## Ta$_{3}$O$_{8}$ in No. 51
optB88-vdW//rev-vdW-DF2 results
remark: open d shells are described poorly without a U; only collinear orders in a small cell were searched
total magnetic moment per formula unit: 0.83 μB
maximum magnetic moment on an individual atom: 0.18 μB

## γ-Co$_{2}$Zn$_{11}$
r²SCAN+rVV10//rev-vdW-DF2 results
remark: only collinear orders in a small cell were searched
total magnetic moment per formula unit: 1.38 μB
maximum magnetic moment on an individual atom: 0.84 μB

## cubic tetranickel nitride
r²SCAN+rVV10//rev-vdW-DF2 results
remark: only collinear orders in a small cell were searched
total magnetic moment per formula unit: 2.13 μB
maximum magnetic moment on an individual atom: 0.96 μB

## cubic Laves phase HfZn$_{2}$
rev-vdW-DF2 results
remark: only collinear orders in a small cell were searched
total magnetic moment per formula unit: 0.62 μB
maximum magnetic moment on an individual atom: 0.50 μB

## ZrBr$_{2}$ (zirconium dibromide) in No. 148
rev-vdW-DF2 results
remark: has imaginary modes; open d shells are described poorly without a U; only collinear orders in a small cell were searched
total magnetic moment per formula unit: 0.33 μB
maximum magnetic moment on an individual atom: 0.30 μB

## MoF$_{3}$ (molybdenum trifluoride) in No. 167
r²SCAN+rVV10//rev-vdW-DF2 results
remark: has imaginary modes; open d shells are described poorly without a U; only collinear orders in a small cell were searched
total magnetic moment per formula unit: 0.00 μB
maximum magnetic moment on an individual atom: 2.46 μB
lab value: ordered moment 3 μB (rhombohedral VF3 type, for Mo, approximate, neutron diffraction)

## Sc7Cl12 in R-3
optB88-vdW//rev-vdW-DF2 results
remark: has imaginary modes; open d shells are described poorly without a U; only collinear orders in a small cell were searched
total magnetic moment per formula unit: 4.81 μB
maximum magnetic moment on an individual atom: 0.71 μB

## B13N2 in R-3m
r²SCAN+rVV10//rev-vdW-DF2 results
remark: has imaginary modes; only collinear orders in a small cell were searched
total magnetic moment per formula unit: 1 μB
maximum magnetic moment on an individual atom: 0.43 μB

## Zr$_{5}$Al$_{3}$ in No. 140
optB88-vdW//rev-vdW-DF2 results
remark: only collinear orders in a small cell were searched
total magnetic moment per formula unit: 1.04 μB
maximum magnetic moment on an individual atom: 0.21 μB

## TiF$_{3}$ (titanium trifluoride) in No. 221
rev-vdW-DF2 results
remark: open d shells are described poorly without a U; only collinear orders in a small cell were searched
total magnetic moment per formula unit: 1 μB
maximum magnetic moment on an individual atom: 0.92 μB

## high-temperature trivanadium pentoxide
rev-vdW-DF2 results
remark: open d shells are described poorly without a U; only collinear orders in a small cell were searched
total magnetic moment per formula unit: 5 μB
maximum magnetic moment on an individual atom: 1.67 μB
lab value: V3O5 (P2/c): ordered moment 1.28 μB (for V, the largest among four V sites, at 1.5 K, by neutron diffraction, on a powder)

## WOF$_{3}$ in No. 19
rev-vdW-DF2 results
remark: open d shells are described poorly without a U; only collinear orders in a small cell were searched
total magnetic moment per formula unit: 0.81 μB
maximum magnetic moment on an individual atom: 0.65 μB

## Ti$_{7}$Cl$_{16}$ in No. 58
r²SCAN+rVV10//rev-vdW-DF2 results
remark: open d shells are described poorly without a U; a lower electronic state may exist; only collinear orders in a small cell were searched
total magnetic moment per formula unit: 0.00 μB
maximum magnetic moment on an individual atom: 1.52 μB

## CdCl2-type nickel iodide
RPBE//rev-vdW-DF2 results
remark: open d shells are described poorly without a U; only collinear orders in a small cell were searched
total magnetic moment per formula unit: 0.00 μB
maximum magnetic moment on an individual atom: 1.24 μB
lab value: ordered moment 1.6 μB (for Ni, 4.2 K, neutron diffraction)

## Ti4O7 in P-1
RPBE//rev-vdW-DF2 results
remark: open d shells are described poorly without a U; only collinear orders in a small cell were searched
total magnetic moment per formula unit: 0.84 μB
maximum magnetic moment on an individual atom: 0.29 μB

## RuBr3 in P63/mcm
r²SCAN+rVV10//rev-vdW-DF2 results
remark: has imaginary modes; open d shells are described poorly without a U; only collinear orders in a small cell were searched
total magnetic moment per formula unit: 0.25 μB
maximum magnetic moment on an individual atom: 0.16 μB
lab value: RuBr3 (BiI3-type honeycomb, R-3): ordered moment 0.74 μB (for Ru, 3 K, neutron powder diffraction)

## Magnéli phase Ti6O11 in P-1
RPBE//rev-vdW-DF2 results
remark: has imaginary modes; open d shells are described poorly without a U; a lower electronic state may exist; only collinear orders in a small cell were searched
total magnetic moment per formula unit: 0.96 μB
maximum magnetic moment on an individual atom: 0.29 μB